Simulation summary

Compound; Space group; System; observed; Method; Remark; Result
CdHgZn2Se4; Cm; -1% uniaxial strain along [100]; -; B1WC; -; theoretical Eg 1.18 eV
BaAl2Po4; I422; -; -; DFT-PBEsol; -; electron band mass 0.24 m0
tetrataenite (NiFe); -; +1.5% biaxial strain in the (110) plane, other dimensions held; unstrained Fe0.5Ni0.5 (alloy, Fm-3m): ordered moment = 2.6 μB (for Fe, neutron diffraction and magnetometry); DFT-HSE06; doubtful: it relaxed to a cell whose proportions differ from the given one's by over 8%; "electronic density of states near the Fermi level (within about 0.2 eV) 0.276 states/eV per atom; degree of spin polarisation around EF -21.33 %; maximum site-projected spin moment 3.442 μB; E(ε) − E(0) 6.219 meV atom⁻¹; direction-averaged in-plane stress σip (positive for tension) 5.255 GPa"
Cs2BiOF5; I4mm; -; -; DFT-HSE06; -; theoretical direct band gap 3.651 eV
cubic CsCdCl3; -; -; CsCdCl3 (P63/mmc): optical gap = 4.75 eV (optical absorption); GW (G₀W₀@LDA); -; theoretical Eg 3.58 eV
Au2AgZn; P4mm; -; -; DFT-HSE06; -; theoretical Eg 0.00 eV
HgMn3S2Te2; Cm; -; -; HISS; -; electron band mass 0.21 m0
KNa2ZnH5; Immm; -0.5% biaxial strain in the (001) plane; -; DFT-PBEsol; -; volume 12.6 Å^3/atom
ilmenite-type CuVO3; R-3; -; -; DFT-r2SCAN; -; volume 9.9 Å^3/atom
NbWSbP; Imm2; on the lattice of NbWAsP; -; r²SCAN+D3(BJ)-ATM; -; theoretical Eg 0.00 eV
SnGeSiN4; Imma; -; -; DFT-PBEsol; -; lowest Γ-point phonon frequency excluding acoustic modes (imaginary reported as negative) 98.14 cm⁻¹
LaLuO3; P-6m2; -; -; TASK; -; electron band mass 0.54 m0
RbPbSbBr6; P312; -; -; DFT-PBEsol; -; incompressibility 10 GPa
Be4IrTl; F-43m; -; -; LDA (VWN); -; electronic density of states near the Fermi level (within about 0.2 eV) 0.190 states/eV per atom
Tb2Mn3CoSi4; C222; -; -; PBEsol+DMFT; -; "largest persistent d-electron local moment in the paramagnet 1.926 μB; maximum short-time (τ = 0) d-shell moment 2.566 μB"
KLiMg2Bi2; P4mm; -; -; DFT-PBEsol; -; ΔHf -0.41 eV per atom